Simulation summary

Stillinger-Weber (force field) run on rhombohedral Zn₇Se₂Te₅ (R3m), -2.4% biaxial strain in the (0001) plane finished: volume = 26 Å³/atom
PET-MAD-S 1.6 (machine-learned potential) run on trigonal La₂O₃ (P3̄m1), +2.4% biaxial strain in the (10-10) plane finished: volume = 17 Å³/atom [experimental value: unstrained La2O3 (Ia-3): volume 18.62 Å³/atom (diffraction)]
DFT (PBE) run on trigonal Sc₂Ge₂Te₅ (P3̄m1) finished: calculated band gap = 0.6 eV
PET-OMAD-S (machine-learned potential) run on TaSiAs (P4/nmm) finished: volume = 16 Å³/atom [experimental value: volume 16.03 Å³/atom (diffraction)]
PBE+U run on tetragonal Hf₄EuBa₄S₁₃ (I4/mmm) finished: lattice constant a = 4.986 Å, lattice constant c = 45.52 Å
HSE06 hybrid DFT run on rhombohedral Mn₂Cd₃Te₅ (R3̄m), spins ferromagnetic finished: calculated band gap = 0.0 eV
DFT (PBE) run on tetragonal SrBa₄O₅ (I4/mmm) finished: formation energy = -2.5 eV/atom
DFT (PBEsol) run on LiCrTiO4 (Imma), +1.6% biaxial strain in the (010) plane finished: longest distance from Cr to its first shell of neighbours = 1.998 Å, strain normal to the (010) plane = -0.904 %